First-principles data

SevenNet-0 (machine-learned potential) run on marcasite-type ruthenium diarsenide, +1.5% axial strain in the [010] direction (remark: without LO-TO splitting) finished: top zone-centre optical mode = 225 1/cm
DFT (PBE) run on strontium cobalt oxide SrCo2O3 [#65], +0.8% equibiaxial strain in (010) finished: volume = 13.6 Å³/atom
HSE06@PBE run on AlYBN3 [#156] finished: computed bandgap energy = 2.79 eV
DFT (PBE) run on cadmium mercury sulfide CdHgS2 [#115], lattice fixed to that of CdHgSe2 finished: lowest q = 0 optical phonon frequency ν_opt (minus sign if imaginary) = 38.10 1/cm
LAK run on titanium hafnium molybdenum carbide Ti2HfMoC4 [#10], +3.6% axial strain in the [001] direction finished: mean density of states in a window of roughly ±0.2 eV centred on EF = 0.372 states/eV per atom
MACE-MPA-0+D3(BJ) (machine-learned potential) run on zirconium titanate [#141], +1.5% equibiaxial strain in (100) finished: volume = 12.8 Å³/atom
DFT (PBE) run on molybdenum oxide Mo4O5 [#87] (remark: doubtful: the cell's symmetry or starting geometry may have kept it from a lower structure) finished: mean density of states in a window of roughly ±0.2 eV centred on EF = 0.683 states/eV per atom
DFT (PBE) run on barium calcium vanadium oxide BaCaV2O6 [#123] finished: volume = 11.7 Å³/atom
PET-MAD-S 1.6 (machine-learned potential) run on intermetallic AgCuPdAl [#216] finished: incompressibility = 132 GPa
rigid-ion Morse (force field) run on Mg3Zn5O8 [P3m1] finished: volume = 11.8 Å³/atom
MACE-MPA-0 (machine-learned potential) run on potassium copper vanadium sulfide KCu3VS4 [#215] (remark: without LO-TO splitting) finished: top zone-centre optical mode = 440 1/cm
WC run on sphalerite zinc telluride finished: computed bandgap energy = 1.24 eV [observed: band gap = 2.25 eV (cubic, 300 K)]
DFT (LDA) run on iron [#225] finished: incompressibility = 344 GPa [observed: Fe (Im-3m): bulk modulus = 169.8 GPa (293 K, soft iron)]
DFT (PBEsol) run on indium aluminum nitride InAlN2 [#156] finished: computed bandgap energy = 0.95 eV [observed: Al0.5In0.5N (alloy, wurtzite, P63mc): optical gap = 2.56 eV (film, sputtered on sapphire, degenerate n-type 10^20-10^21 cm-3, Burstein-Moss shifted)]
SevenNet-l3i5 (machine-learned potential) run on SnSi2Ge3 [P3m1] finished: C44 = 25.94 GPa, Hill-averaged Poisson ratio = 0.311, Vickers hardness HV from an empirical formula = 4.314 GPa, aggregate compressional wave velocity VP = 4.816 km s⁻¹, transverse sound velocity vt of the polycrystalline aggregate = 2.521 km s⁻¹, ΘD (elastic) = 290.3 K
DFT (r2SCAN) run on beta-MoSi2 [P6222], +3% biaxial strain in the (0001) plane finished: lowest q = 0 optical phonon frequency ν_opt (minus sign if imaginary) = 193.4 1/cm
DFT (PBE) run on CuGaAsBr [I212121], -1.5% uniaxial strain along [100] finished: mean transverse normal strain = 0.555 %
SCAN run on Si5C3Ge2 [I-4m2], +1.6% biaxial strain in the (001) plane finished: mean density of states in a window of roughly ±0.2 eV centred on EF = 0.182 states/eV per atom
hybrid DFT (HSE06) run on indium aluminum nitride InAl5N6 [#146] finished: computed bandgap energy = 4.23 eV
PBE+D3(BJ) run on zirconium disulfide [#164], -0.5% equibiaxial strain in (0001) finished: strain perpendicular to the (0001) plane = 0.195 %
DFT (PBEsol) run on TaSrSbO6 [#216] finished: computed minimum direct band gap = 2.929 eV
DFT (PBE) run on wurtzite zinc sulphide finished: static dielectric constant κ = 9.2 [observed: ZnS (phase not stated): static permittivity = 8.7 (polycrystal, static (0 Hz))]
PET-OMat-S (machine-learned potential) run on Ge2N2O [#36] finished: volume = 14.3 Å³/atom [observed: volume = 13.68 Å³/atom (diffraction)]
DFT (PBE) run on HZO [#59], +2% axial strain in the [010] direction finished: total energy per atom referenced to zero strain = 2.824 meV/atom, axial stress under uniaxial loading (tensile positive) = 4.071 GPa